Calculated properties

Experimentally, CdSe (P63mc) has a volume of 28.05 Å³/atom (diffraction). According to OFR2, wurtzite CdSe (P63mc) has an average volume per atom of 28.3 Å3/atom.